{"compound": "SnSrCs2GeS4", "space_group": "#8", "method": "mBJ", "calculated min. direct gap [eV]": 1.699}
{"compound": "Ta3Ti4", "space_group": "I4/mmm", "method": "MACE-MPA-0 (machine-learned potential)", "remark": "doubtful: it relaxed to a cell whose proportions differ from the given one's by over 8%", "elastic stiffness coefficient c11 [GPa]": 99.95, "elastic stiffness coefficient c12 [GPa]": 101.6, "elastic stiffness coefficient c13 [GPa]": 98.48, "elastic stiffness coefficient c33 [GPa]": 172.5, "elastic stiffness coefficient c44 [GPa]": 30.63}
{"compound": "stibnite Sb2S3", "system": "+1.5% strain along [001], no Poisson relaxation", "method": "HSE06+D3(BJ)", "calculated Eg [eV]": 1.9, "lab value": "unstrained Sb2S3 (Pnma): band gap 1.7 eV (0 K)"}
{"compound": "KH2PO3S", "space_group": "#8", "system": "+3% (001) biaxial strain, out-of-plane dimension fixed", "method": "GGA-PBEsol", "calculated Eg [eV]": 4.4}
{"compound": "L12 MnPt3", "space_group": "Pm-3m", "system": "spins tetrahedral", "method": "AM05", "remark": "doubtful", "E − E(FM start) [meV per Mn atom]": 48.94}
{"compound": "C16H11ClO", "space_group": "#1", "method": "r2SCAN+D3(BJ)", "volume [Å3/atom]": 10, "lab value": "volume 10.22 Å³/atom (100 K, diffraction)"}
{"compound": "CuRhCa3", "space_group": "#11", "system": "-1.6% equibiaxial strain in (100)", "method": "AM05", "remark": "doubtful", "N(E) within ~0.2 eV of EF [states/eV per atom]": 0.377}
{"compound": "Mo6NbTa5", "space_group": "#71", "system": "-4.5% equibiaxial strain in (100)", "method": "MACE-MPA-0 (machine-learned potential)", "volume [Å3/atom]": 16}
{"compound": "Au7Si2", "space_group": "#164", "method": "BEEF-vdW", "N(E) within ~0.2 eV of EF [states/eV per atom]": 0.338}
{"compound": "Ga2LaAg3O6", "space_group": "#12", "system": "-1% [100] uniaxial strain", "method": "HSE", "unit cell dimension a [angstrom]": 5.524, "b [angstrom]": 9.724, "lattice constant c [angstrom]": 6.496, "ρ_calc [g/cm³]": 6.916, "average nearest-neighbor distance ⟨dNN⟩ [angstrom]": 2.065, "shortest Ag–neighbor distance in the first coordination shell [angstrom]": 2.077}
{"compound": "Fe6GaMg", "space_group": "P4/mmm", "method": "HSE", "remark": "doubtful: it relaxed to a cell whose proportions differ from the given one's by over 8%", "magnetic moment per atom [μB/atom]": 2.1}
{"compound": "HgCd2MgTe4", "space_group": "#156", "method": "TM", "volume [Å3/atom]": 34}
{"compound": "CuPdAsO", "space_group": "#129", "method": "GGA-PBEsol", "enthalpy of formation [eV atom⁻¹]": -0.3}
{"compound": "La2GeBr2", "space_group": "#166", "method": "rVV10", "polycrystalline shear modulus in the Voigt-Reuss-Hill approximation [GPa]": 15.21, "E_Hill [GPa]": 38.67, "elastic stiffness coefficient c11 [GPa]": 67.55, "elastic stiffness coefficient c12 [GPa]": 19.83, "elastic stiffness coefficient c13 [GPa]": 16.17}
{"compound": "MnTaV6", "space_group": "#65", "method": "PET-OMat-S (machine-learned potential)", "bulk modulus B0 [GPa]": 182}
{"compound": "CoAuMnGe", "space_group": "#216", "method": "MACE-MPA-0 (machine-learned potential)", "enthalpy of formation [eV atom⁻¹]": 0.1}
{"compound": "Ti5ZnGe2", "space_group": "I4/mmm", "method": "GGA-PBEsol", "volume [Å3/atom]": 15}
{"compound": "Ga3PAsSb", "space_group": "P3m1", "system": "+1% uniaxial strain along [0001]", "method": "PET-MAD-S 1.6 (machine-learned potential)", "strain-induced change in total energy [meV per atom]": 0.811, "axial stress under uniaxial loading (tensile positive) [GPa]": 1.138}
{"compound": "Ga3Cu12Ge", "space_group": "#42", "system": "+0.5% equibiaxial strain in (100)", "method": "r²SCAN", "N(E) within ~0.4 eV of EF [states/eV per atom]": 0.290, "strain-induced change in total energy [meV per atom]": 0.454, "average in-plane stress (tensile positive) [GPa]": 1.353}
{"compound": "Sr2CaPBi", "space_group": "P4/mmm", "method": "r2SCAN+D4", "volume [Å3/atom]": 36}
{"compound": "SnY2Te4", "space_group": "#8", "method": "HSE", "calculated min. direct gap [eV]": 1.285, "hole effective mass mh* harmonically averaged over directions [m₀]": 0.779}
{"compound": "Sn3Mg4GeAs8", "space_group": "#1", "system": "-1% [001] uniaxial strain", "method": "HSE", "volume [Å3/atom]": 27}
{"compound": "ordered SnS0.75Te0.25", "space_group": "#38", "system": "-0.8% equibiaxial strain in (100)", "method": "mBEEF", "strain-induced change in total energy [meV per atom]": 1.035, "average in-plane stress (tensile positive) [GPa]": -0.642}
{"compound": "SnTi4C2Se", "space_group": "#187", "method": "PET-OMAD-S (machine-learned potential)", "polycrystalline shear modulus in the Voigt-Reuss-Hill approximation [GPa]": 99.76, "E_Hill [GPa]": 243.9, "elastic stiffness coefficient c11 [GPa]": 272.3, "elastic stiffness coefficient c12 [GPa]": 85.87, "elastic stiffness coefficient c13 [GPa]": 82.95, "elastic stiffness coefficient c33 [GPa]": 268.8}
{"compound": "InHf4C2Sb", "space_group": "#187", "method": "HSE", "remark": "doubtful: the average over energy may be far from the value at the Fermi level itself, and can even change the other way", "N(E) within ~0.2 eV of EF [states/eV per atom]": 0.251}
{"compound": "Bi4CaSrBa2Li4", "space_group": "#12", "method": "DD-RSH-CAM", "calculated Eg [eV]": 0.8}
{"compound": "Li3AcAs2", "space_group": "P-3m1", "method": "r²SCAN", "CBM effective mass [m₀]": 0.34}
{"compound": "Sr2CoGe", "space_group": "R3m", "system": "-2% uniaxial strain along [0001]", "method": "PBEsol+SOC", "calculated Eg [eV]": 0.0}
{"compound": "ZrLiCsF6", "space_group": "#149", "method": "DSH", "calculated Eg [eV]": 13.1}
{"compound": "CaCdCu4O6", "space_group": "Pmm2", "system": "+0.5% biaxial strain in the (001) plane", "method": "vdW-DF3-opt1", "N(E) within ~0.4 eV of EF [states/eV per atom]": 0.290}
{"compound": "ZnCuAgGeTe4", "space_group": "#82", "method": "PET-OMAD-S (machine-learned potential)", "enthalpy of formation [eV atom⁻¹]": -0.1}
{"compound": "In2S3", "space_group": "#167", "system": "+1.8% shear deformation between [11-20] and [1-100]", "method": "BEEF-vdW", "CBM effective mass [m₀]": 0.08}